Calculated properties

When NaKH2O2 [Pm] is calculated with GGA-PBEsol, the average electron effective mass is 0.48 mₑ.

When Li2NbOsS6 [R-3] is calculated with GGA-PBEsol, the calculated bandgap energy is 0.0 eV.

We ran PET-OMAD-S (machine-learned potential) on HfSi3C4 [P3m1] (remark: without LO-TO splitting) and found that its top zone-centre optical mode is 892 cm-1.

We ran MACE-MPA-0 (machine-learned potential) on Al3PAs2 [P3m1] and found that its formation enthalpy is -0.5 eV/atom.

We ran DFT-LDA on MoRh5 [Cm] and found that its formation enthalpy is -0.1 eV/atom.

We ran MACE-MPA-0 (machine-learned potential) on MgZnO2 [P3m1] and found that its V/N is 12 Å³ per atom.

We ran GW (G0W0@PBE) on 3C-silicon carbide ((001) plane strained biaxially by -1%) and found that its calculated bandgap energy is 2.1 eV. In experiments on unstrained SiC (3C, F-43m), the band gap is 2.39 eV (298 K).

When Cs2LiLuCl6 [R-3m] (+2.4% uniaxial strain along [11-20]) is calculated with CHGNet 0.3.0+D3(BJ) (machine-learned potential), the strain energy is 1.130 meV/atom and the σ (uniaxial, tension positive) is 0.521 GPa.

When V3S4Se2 [P-3m1] is calculated with PBE+D3(BJ), the density of states N(E) averaged over approximately E_F ± 0.2 eV is 0.633 states/eV per atom, the spin polarization near the Fermi level is -0.45 % and the largest local spin magnetic moment μ_spin is 0.524 μ_B.

We ran PET-MAD-S 1.6 (machine-learned potential) on MoSi2C3 [P3m1] and found that its V/N is 11 Å³ per atom.

We ran PBE+U on Ba5Co2BiO10 [Cm] and found that its calculated lowest unoccupied minus highest occupied band energy on the Brillouin-zone sampling grid (can exceed the band gap, 0 if smaller than 0.1 eV) is 0.15 eV.

When SnGeSi6 [R3m] (at a pressure of 2 GPa) is calculated with PET-MAD-S 1.6 (machine-learned potential), the V/N is 22 Å³ per atom.

We ran PET-OMat-S (machine-learned potential) on Fe4PtNi2 [R-3m] and found that its lowest zone-center optical phonon frequency (negative if imaginary) is 88.68 cm-1.

When CdZnPbO4 [Pmma] is calculated with HSEsol, the calculated min. direct gap is 1.015 eV.

We ran GGA-PBEsol on B11 TiAu [P4/nmm] and found that its V/N is 16 Å³ per atom. Experiment gives TiAu (Pm-3m) a volume of 17.23 Å³/atom (diffraction).

We ran WC on BaSrTi2O6 [Fm-3m] (remark: doubtful: it includes the strain energy of another functional's geometry) and found that its formation enthalpy is -3.2 eV/atom.

When CsCrP2Se7 [C2] (ε_[100] = +1%, uniaxial) is calculated with HSEsol, the calculated bandgap energy is 2.0 eV.

When CoAgAl2 [P4/mmm] is calculated with r²SCAN, the total magnetic moment per atom is 0.2 μB per atom.

When In4PAsSb2 [I-4] is calculated with r²SCAN (remark: without LO-TO splitting), the top zone-centre optical mode is 299 cm-1.

We ran RPBE on W2MoO9 [Cmmm] (at a pressure of 2.5 GPa) and found that its calculated bandgap energy is 0.2 eV.

We ran GGA-PBEsol on BiTeCl [P63mc] and found that its calculated bandgap energy is 1.1 eV. In experiments on it, the band gap is 0.7 eV (polar hexagonal layered, optical spectroscopy).

We ran rev-vdW-DF2 on Hf2ZrTiSe8 [P-3m1] (-2.4% biaxial strain in the (0001) plane) and found that its density of states N(E) averaged over approximately E_F ± 0.4 eV is 0.228 states/eV per atom, its strain energy is 11.71 meV/atom and its half-trace of the in-plane stress tensor (compression negative) is -3.220 GPa.

When Ti2Ta2NbCo5 [P4/mmm] ((110) plane strained biaxially by -1.5%) is calculated with vdW-DF (remark: doubtful), the strain energy is 3.749 meV/atom.

We ran HSE06@PBE on SbP4TaO10 [Pc] and found that its calculated min. direct gap is 2.857 eV.

When NiAuIn2 [P2/m] is calculated with GGA-PBEsol, the density of states N(E) averaged over approximately E_F ± 0.4 eV is 0.383 states/eV per atom.

When α-quartz silica (ε_[0001] = +0.75%, uniaxial) is calculated with GGA-PBEsol, the lowest zone-center optical phonon frequency (negative if imaginary) is 119.9 cm-1 and the average electronic part of the relative permittivity is 2.473. In experiments on unstrained SiO2 (α-quartz, P3121), the electronic permittivity is 2.4.

We ran PET-OMat-S (machine-learned potential) on Ru2IrNiSi8 [P2/m] (remark: without LO-TO splitting) and found that its top zone-centre optical mode is 374 cm-1.

When SnGe [I-4m2] ((110) plane strained biaxially by +0.5%) is calculated with PET-OMAD-S (machine-learned potential), the V/N is 23 Å³ per atom.

We ran GGA-PBEsol on ZrCuSi2 [P4/nmm] and found that its density of states N(E) averaged over approximately E_F ± 0.2 eV is 0.397 states/eV per atom.

When tungsten diselenide [R3m] (fixed WS2 cell) is calculated with rVV10, the Voigt–Reuss–Hill shear modulus is 65.42 GPa, the Young's modulus (Voigt–Reuss–Hill average) is 165.2 GPa, the elastic constant C11 is 267.6 GPa, the elastic constant C12 is 67.51 GPa and the elastic constant C13 is 61.52 GPa. Experiment gives WSe2 (P63/mmc) a Young's modulus of 258.6 GPa (monolayer).

When 4H-Ge [P63/mmc] is calculated with GGA-PBE, the incompressibility is 60 GPa. In the lab, Ge (Fd-3m) shows a bulk modulus of 77 GPa (298 K).

When NdGdV2O6 [P4/mmm] is calculated with GGA-PBE, the density of states N(E) averaged over approximately E_F ± 0.2 eV is 1.340 states/eV per atom and the largest local spin magnetic moment μ_spin is 6.710 μ_B.